Computed values

compound & space group & system & functional & average volume per atom [Å³/atom] & experiment \\
\hline
O6Pb2TiZr & Pmm2 & - & r2SCAN meta-GGA & 13.8 & - \\
GeMgNi4 & P-6m2 & pressure: 5 GPa & DFT (PBEsol) & 11.4 & - \\
AsBIn2P2 & Imm2 & - & DFT (PBEsol) & 20.8 & - \\
Ca2PbO4 & Pbam & - & DFT (PBEsol) & 13.7 & volume = 13.73 Å³/atom (diffraction) \\
Al3Cu & I4/mmm & - & EAM (force field) & 15.6 & - \\
ReS2Se2W & P3m1 & - & PBE+D3(BJ) & 18.2 & - \\
As2BIn6P5 & I4mm & - & r2SCAN meta-GGA & 20.9 & - \\
monoclinic HfO2 & P2_1/c & +2% (001) biaxial strain & DFT (PBE) & 11.9 & unstrained HfO2 (P21/c): volume = 11.53 Å³/atom (diffraction) \\